DFT results

| crystal | space group | case | measured | theory | remark | V/N [Å³ per atom] |
|---|---|---|---|---|---|---|
| monoclinic Ge2Si4C | Cm | -3% (010) biaxial strain | - | DFT (LDA) | - | 16.4 |
| B2 CoGa | Pm-3m | - | volume 11.98 Å³/atom (diffraction) | AM05 | - | 11.5 |
| tetragonal Ba2ZrSnO6 | P4/mmm | +2.4% (110) biaxial strain | - | SevenNet-0 (machine-learned potential) | - | 15.5 |
| A15 Mo3Ga | - | under an applied pressure of 4.5 GPa | Mo3Ga (Pm-3n) at ambient pressure: volume 15.05 Å³/atom (35 K, diffraction) | DFT-PBE | - | 15.0 |
| tetragonal Zr2InN2 | I4/mmm | under an applied pressure of 2 GPa | - | DFT (r2SCAN) | - | 16.3 |
| trigonal SnSSe | P-3m1 | - | - | PET-OMat-S+D3(BJ) (machine-learned potential) | - | 24.1 |
| Ga2AlN3 | Cc | - | - | MACE-MPA-0 (machine-learned potential) | - | 11.3 |
| trigonal Zr2WMoS8 | P3m1 | -0.75% uniaxial deformation along [1-100] | - | GFN1-xTB (tight binding) | doubtful: it relaxed to a cell whose proportions differ from the given one's by over 8% | 19.2 |
| tetragonal Na4SSe | P4/mmm | -1% (001) biaxial strain | - | r2SCAN+D3(BJ) | - | 23.6 |
| rhombohedral TiSiC2 | R3m | +1.6% uniaxial deformation along [11-20] | - | DFT-PBEsol | - | 11.7 |
| tetragonal Mn2HgSi | P4/mmm | - | - | PET-OMat-S (machine-learned potential) | - | 14.2 |
| orthorhombic TaNbNi6 | Pmm2 | -1.5% (100) biaxial strain | - | DFT-PBE | - | 12.1 |
| WGeSi | I4mm | +0.5% biaxial strain in the (001) plane | - | revPBE | - | 14.8 |
| Sr2Ni3Al9 | Cmcm | - | - | DFT-PBE | - | 17.0 |
| hexagonal NaLiO | P6_3/mmc | - | - | MACE-MPA-0 (machine-learned potential) | - | 11.0 |
| monoclinic Dy2CoSi2 | C2/m | - | volume 18.75 Å³/atom (diffraction) | DFT-PBE | - | 18.8 |